First-principles data

Within HSE06, FeB-type MnB (Pnma) (-1% biaxial strain in the (100) plane) (remark: doubtful) is found to have a volume per atom of 9.1 Å3/atom. Measurements on unstrained MnB (Pnma) find a volume of 8.59 Å³/atom (300 K, diffraction).

trigonal Hg3Zn5S5Se3 (P3m1) (biaxially strained by +1.2% in the (0001) plane) was studied in r2SCAN, where its volume per atom equals 23.4 Å3/atom.